With PBEsol, we obtain for the (100) surface of LaRhNiP2 (P4/nmm) (6.1 Å film) a workfunction of 3.81 eV.
With HSE06, we obtain for C14 Laves phase TiCr2 a calculated E_g of 0.00 eV.
With PBEsol, we obtain for a neutral C interstitial in Y2Zn2In (P4/mbm) (30-atom cell) a density of electronic states g(E) within roughly 0.4 eV on either side of the Fermi level of 0.733 states/eV per atom.
With HSE06, we obtain for V(Rh)^× in Ti2Ni-type Hf2Rh (24-atom cell, Rh-rich) (remark: doubtful: it includes the strain energy of another functional's geometry) a defect formation enthalpy ΔH_f of 3.64 eV.
Calculations on Te(Zn) (site 1 of 2) in Zn3V2O8 (trizinc divanadate) (Cmce) (1 in 6) with LDA+U yield a cell spin magnetic moment of 2 μ_B and a largest local spin magnetic moment μ_spin of 0.957 μ_B.
Calculations on the (10-10) facet of Ta3V3Rh2 (R32) (8.0 Å film) with r²SCAN+SOC yield a density of electronic states g(E) within roughly 0.2 eV on either side of the Fermi level of 1.121 states/eV per atom.
Calculations on the (001) surface of IrPt (I41/amd) (3.9 Å film) with PBEsol yield a calculated E_g of 0.00 eV.
With PBEsol, we obtain for the (100) surface of Ta2NbW2Mo4 (C2/m) (12.8 Å film) a workfunction of 4.31 eV.
With LDA, we obtain for V(In)^× in ScPd5In2 (I4/mmm) (32-atom cell) a density of electronic states g(E) within roughly 0.4 eV on either side of the Fermi level of 0.394 states/eV per atom.
Calculations on Co3CuNi (Cm) with EAM (force field) yield a compression modulus of 169 GPa.
Calculations on a (110) slab of NbNi2Sn (about 11 Å thick, with Ge for the outermost Sn) with PBEsol yield a density of electronic states g(E) within roughly 0.2 eV on either side of the Fermi level of 0.649 states/eV per atom.
Calculations on La4PtSeS2 (Imma) with r²SCAN+SOC yield a density of electronic states g(E) within roughly 0.4 eV on either side of the Fermi level of 0.648 states/eV per atom.
With v2-sregTM, we obtain for cristobalite silicon(IV) oxide (P4_12_12) a calculated direct band gap of 5.675 eV. In the lab, SiO2 (P42/mnm) shows an optical gap of 8.75 eV (single crystal, 290 K, optical absorption threshold).
Calculations on Mg14YSc (P4/mmm) with BEEF-vdW yield a compression modulus of 39 GPa.
Calculations on Ga6AlN7 (I-4m2) with HSE06 yield a ΔH_f of -0.68 eV atom⁻¹.
Calculations on Ge substituting for Si in TiTa2Si2 (P4/mbm) (1 in 12) with HSE12 yield a density of electronic states g(E) within roughly 0.4 eV on either side of the Fermi level of 0.202 states/eV per atom.